{"compound": "Ga6AlAs7", "space_group": "R3, #146", "system": "neutral Ga-site vacancy (V_{Ga}) (site 2 of 2), periodic cell with 42 atoms", "method": "PBEsol", "remark": "doubtful", "M_tot per cell [Bohr magnetons]": 0.342, "maximum site-projected spin moment [Bohr magnetons]": 0.035}
{"compound": "Co6Ga5Al", "space_group": "Cmmm, #65", "method": "PET-OMat-S (machine-learned potential)", "frequency of the lowest Γ-point optical mode (negative values denote imaginary frequencies) [cm⁻¹]": 110.6}
{"compound": "Zr2Pd9Zn", "space_group": "P4/mmm", "system": "Ti substituting for Zr, 1 in 4", "method": "HSE06", "N(E) within ~0.4 eV of E_F [states/eV per atom]": 0.296}
{"compound": "MgZn3Se3Te", "space_group": "R3m, #160", "method": "r²SCAN+D3(BJ)-ATM+SOC", "calculated min. direct gap [eV]": 0.937}
{"compound": "In2GaTe3", "space_group": "C2/m, #12", "method": "r2SCAN", "cell volume per atom [Å³/atom]": 28.7}
{"compound": "WPt5", "space_group": "Cmmm, #65", "system": "(010) surface plane, thickness t = 5.9 Å", "method": "optB88-vdW", "remark": "doubtful: it includes the strain energy of another functional's geometry", "γ_surf [J/m^2]": 1.96}
{"compound": "Sc3Si5", "space_group": "P31m, #157", "system": "Ge atom occupying a Si lattice site (Ge_{Si}) (6-fold site), site fraction 1/15", "method": "rVV10", "N(E) within ~0.4 eV of E_F [states/eV per atom]": 0.384}
{"compound": "Mo", "space_group": "Im-3m", "expt.": "Poisson's ratio 0.31 (293 K), longitudinal speed of sound 6.451 km/s (298 K, quasi-isotropic), transverse speed of sound 3350 m/s (298 K), Debye temperature 450 K (low-temperature value)", "method": "SG4", "VRH Poisson's ratio": 0.305, "longitudinal acoustic velocity (polycrystalline average) [km s⁻¹]": 6.581, "aggregate shear-wave velocity V_S [km s⁻¹]": 3.485, "Debye temperature derived from elastic moduli [K]": 466.6}
{"compound": "AlB2-type CrB2", "expt.": "ordered moment 0.5 μB (hexagonal C32 (AlB2-type), single crystal, for Cr, neutron scattering)", "method": "LDA", "N(E) within ~0.4 eV of E_F [states/eV per atom]": 0.749, "spin polarization near the Fermi level [%]": 42.97, "maximum site-projected spin moment [Bohr magnetons]": 0.964}
{"compound": "Cd4HgSTe4", "space_group": "R3m", "system": "(11-20) surface, 4.5 Å film", "method": "LDA", "calculated min. direct gap [eV]": 1.908}
{"compound": "Co3NiSi2", "space_group": "Pmn21, #31", "method": "HSE06", "N(E) within ~0.4 eV of E_F [states/eV per atom]": 0.246, "spin polarization near the Fermi level [%]": -3.43, "maximum site-projected spin moment [Bohr magnetons]": 1.600}
{"compound": "Y3Sc7", "space_group": "C2/m, #12", "method": "r²SCAN+rVV10", "formation energy from the elements [eV/atom]": 0.08}